In experiments on unstrained CrSi2 (P6422), the highest zone-centre phonon is 456 cm⁻¹ (single crystal, 295 K, circularly polarised Raman). According to DFT-LDA, C40 CrSi2 (-2.25% biaxial strain in the (0001) plane, other dimensions held) (remark: without LO-TO splitting) has a highest-frequency Γ mode without LO–TO splitting of 519 cm⁻¹.
According to EAM (force field), FeCoNi2 [R-3m] (-1.5% biaxial strain in the (0001) plane) has a V/N of 10.9 A^3/atom.
According to LAK, Ta4MoN4Cl4 [P3m1] (remark: doubtful: it includes the strain energy of another functional's geometry) has a formation energy from the elements of -0.64 eV per atom.
According to GGA-PBE, HfTa5C6 [P-3m1] has a D(E) averaged from about 0.4 eV below to about 0.4 eV above EF of 0.291 states/eV per atom.
At the PBE+D3(BJ) level, WMoSSe3 [P3m1] (+1.5% biaxial strain in the (0001) plane) shows a V/N of 19.6 A^3/atom.
According to PET-OMat-S (machine-learned potential), CdMg3SeTe3 [P4/mmm] has a C44 of 28.12 GPa.
At the optB88-vdW level, a two-dimensional (2D) nanosheet of InGaSe2 (remark: doubtful) shows an ionization potential of 6.08 eV.
At the DFT-LDA level, Ge4Si5C5 [Cm] (-3.6% uniaxial strain along [100], other dimensions held) shows a D(E) averaged from about 0.4 eV below to about 0.4 eV above EF of 0.098 states/eV per atom.
According to GGA-PBE, Fe2PtPd [I4/mmm] has a formation energy from the elements of -0.19 eV per atom.
According to PET-MAD-S 1.6 (machine-learned potential), Ti2VCN2 [Imm2] has a polycrystalline shear modulus in the Voigt-Reuss-Hill approximation of 153.0 GPa and a VRH Young's modulus of 385.2 GPa.
At the rev-vdW-DF2 level, ZnGeO2 [Cmc21] shows an effective mass of electrons of 0.35 m_e.
According to rVV10, Mo2S3Se [P21/m] (remark: doubtful: it includes the strain energy of another functional's geometry) has a formation energy from the elements of -0.85 eV per atom.